DFT results

ordered Mg0.8Hg0.2S (space group R-3m, No. 166) by DFT (PBEsol) => average volume per atom 18.1 A^3/atom
HgCu2GeS4 (space group Pmn21, No. 31), pressure: 12 GPa by DFT (PBEsol) => average volume per atom 17.4 A^3/atom [experiment: HgCu2GeS4 (I-42m) at ambient pressure: volume 19.84 Å³/atom (diffraction)]